Calculated properties

stishovite (SiO2) (space group P42/mnm) by HSE06@PBE → theoretical Eg^dir 7.172 eV; vs lab value: optical gap 8.75 eV (single crystal, 290 K, optical absorption threshold)
Be5Fe2Al4 (space group C2/m), Li substituting for Be (site 3 of 3), 1 in 15 by vdW-DF-cx (remark: doubtful: it includes the strain energy of another functional's geometry) → substitutional energy 1.13 eV